Calculated properties

Within DFT (r2SCAN), RuPt (P4/mmm) (-1.6% biaxial strain in the (001) plane) is found to have a cell volume per atom of 14.2 A^3/atom.
KCuTiN2 (P-4m2) was studied in DFT (PBEsol), where its cell volume per atom equals 15.6 A^3/atom.
GeC$_5$Si$_2$ (Cm) (-2% uniaxial strain along [100]) was studied in MACE-MPA-0 (machine-learned potential), where its cell volume per atom equals 9.6 A^3/atom.
HfRuB (P-62m) was studied in DFT (PBEsol), where its cell volume per atom equals 12.7 A^3/atom.
barium zirconium titanium oxide (Ba$_2$ZrTiO$_6$) (Pmm2) (+1.5% uniaxial strain along [001]) was studied in rigid-ion Morse (force field) (remark: doubtful), where its cell volume per atom equals 14.0 A^3/atom.
Hf2ZrGeO8 (Pm) was studied in DFT (PBEsol), where its cell volume per atom equals 11.1 A^3/atom.
K$_2$PtBr$_4$ (potassium bromoplatinite) (P4/mmm) (+0.8% biaxial strain in the (001) plane) was studied in DFT (PBE), where its cell volume per atom equals 36.4 A^3/atom.
sodium titanium vanadium fluoride (NaTi$_2$VF$_{11}$) (C2/m) was studied in PBE+U, where its cell volume per atom equals 13.4 A^3/atom.
cubic perovskite caesium calcium fluoride (Pm$\bar{3}$m) was studied in PET-MAD-S 1.6 (machine-learned potential), where its cell volume per atom equals 18.4 A^3/atom.
GeSi3 (R3m) was studied in MACE-MPA-0 (machine-learned potential), where its cell volume per atom equals 21.1 A^3/atom.
MgTe (F-43m) was studied in DFT (r2SCAN), where its cell volume per atom equals 33.8 A^3/atom. When MgTe (P63mc) is measured, the volume is 32.42 Å³/atom (diffraction).
PdSi (Fm-3m) was studied in PW91, where its cell volume per atom equals 16.4 A^3/atom. In experiments on PdSi (Pnma), the volume is 14.51 Å³/atom (diffraction).
Si$_2$CN$_4$ (Aea2) (+2.4% biaxial strain in the (001) plane) was studied in GFN1-xTB (tight binding), where its cell volume per atom equals 14.7 A^3/atom.
Within rVV10, Ge$_2$Ga$_2$Te$_5$ (P$\bar{3}$m1) (+2.4% biaxial strain in the (0001) plane) is found to have a cell volume per atom of 28.9 A^3/atom.
Within MACE-MPA-0 (machine-learned potential), lanthanum yttrium ruthenium antimonide (LaYRu$_4$Sb$_4$) (C2/m) is found to have a cell volume per atom of 21.4 A^3/atom.
AlCo$_4$SiO$_8$ (F$\bar{4}$3m) (+2.4% uniaxial strain along [111]) was studied in DFT (PBE), where its cell volume per atom equals 10.0 A^3/atom.